Computed values

As measured, CuGeO3 (Pmma) has a volume of 11.98 Å³/atom (diffraction). rVV10 predicts that orthorhombic copper germanate (remark: not the ground state) has an atomic volume of 12.3 Å^3/atom.
DFT (LDA) gives Sn$_2$ZrTiO$_6$ (space group No. 107) (remark: doubtful: it includes the strain energy of another functional's geometry) an E$_f$ of -2.66 eV atom⁻¹.
r2SCAN+rVV10 gives Mg3SSe2 (space group Cc) (remark: doubtful: it includes the strain energy of another functional's geometry) an E$_f$ of -1.53 eV atom⁻¹.
DFT-PBEsol gives a (001) film of CaIn2Ir4Ge4 (about 13 Å thick (on the ordered crystal's own axes), with Si for the outermost Ge) an average DOS within approximately ±0.2 eV of the Fermi level of 0.472 states/eV per atom.